Simulation summary

At the PET-OMat-S (machine-learned potential) level, NbRe4W2 (No. 107) shows a bulk modulus of 288 GPa.
According to r2SCAN, GeO6PbTe (No. 188) has a bulk modulus of 116 GPa.
According to PBEsol, Ge2SeTe (No. 8) has a bulk modulus of 46 GPa. When Ge2SeTe (alloy, R3m) is measured, the bulk modulus is 43 GPa (synchrotron powder XRD in a diamond anvil cell).
According to PBEsol, Co5Si6 (No. 71) has a bulk modulus of 212 GPa.
At the HSE06 level, Cr2AlC MAX phase (P63/mmc) shows a bulk modulus of 220 GPa. Measurements on Cr2AlC (P63/mmc) find a bulk modulus of 138 GPa (polycrystal, ultrasonic speeds of sound).
According to PET-OMat-S (machine-learned potential), Sc2PBi (P63/mmc) has a bulk modulus of 73 GPa.
According to HSE06, antiferroelectric CKN has a bulk modulus of 16 GPa. In experiments on CKN (cubic, Fm-3m), the bulk modulus is 14.3 GPa (single crystal, 298 K, derived from single-crystal elastic constants).
According to MACE-MPA-0 (machine-learned potential), CrMg5Ni2O8 (No. 123) has a bulk modulus of 153 GPa.
According to MACE-MPA-0 (machine-learned potential), CaGaO8P2 (No. 12) has a bulk modulus of 64 GPa.
At the r2SCAN level, BaRa2Ga3Si3H3 (R3) shows a bulk modulus of 51 GPa.
According to MACE-MPA-0 (machine-learned potential), TiSiO4 (I-4m2) has a bulk modulus of 207 GPa.
According to PBEsol, CsNaGeF6 (P312) has a bulk modulus of 23 GPa.
According to HSE12+SOC, B2 LaMg (No. 221) has a bulk modulus of 34 GPa.
According to LDA, VPd5As (P4/mmm) has a bulk modulus of 202 GPa.
According to MACE-MPA-0+D3(BJ) (machine-learned potential), Br2GaI (No. 12) has a bulk modulus of 17 GPa.
At the r2SCAN level, SrPbTe2 (P4/mmm) shows a bulk modulus of 38 GPa.
According to PBEsol, CuFe3N (No. 221) has a bulk modulus of 201 GPa.
According to HSE06+D3(BJ), AsBaRu (No. 129) has a bulk modulus of 36 GPa.
According to PBEsol, Ge3Lu (No. 63) (keeping the TiGe3 lattice) has a bulk modulus of 154 GPa.
At the PBEsol level, Be3S2Te2Zn (No. 156) shows a bulk modulus of 68 GPa.
At the PBEsol level, FeGeMnRh (No. 216) shows a bulk modulus of 230 GPa.
At the SevenNet-0 (machine-learned potential) level, CuGdOSe (No. 129) shows a bulk modulus of 84 GPa.
At the GFN1-xTB (tight binding) level, GaAl3BP5 (R3m) shows a bulk modulus of 81 GPa.
At the PET-OMat-S (machine-learned potential) level, Ca6Cr2O (No. 225) (remark: not the ground state) shows a bulk modulus of 28 GPa.
According to PET-OMAD-S (machine-learned potential), AsLu2Te (No. 187) has a bulk modulus of 60 GPa.
According to MACE-MPA-0 (machine-learned potential), SrGaB2O6 (R-3) has a bulk modulus of 104 GPa.
According to PET-OMat-S (machine-learned potential), LuMg3Te4 (No. 65) has a bulk modulus of 42 GPa.
According to Stillinger-Weber (force field), Hg2STe3Zn2 (No. 156) has a bulk modulus of 51 GPa.
At the PBEsol level, CdMgSe3Zn (No. 186) shows a bulk modulus of 54 GPa.
At the PBEsol level, AlFeGe (No. 131) shows a bulk modulus of 148 GPa.
At the SevenNet-0 (machine-learned potential) level, Au4Ca5Mg (No. 123) shows a bulk modulus of 39 GPa.
At the r2SCAN level, MnSnTe4Tl2 (No. 121) shows a bulk modulus of 23 GPa.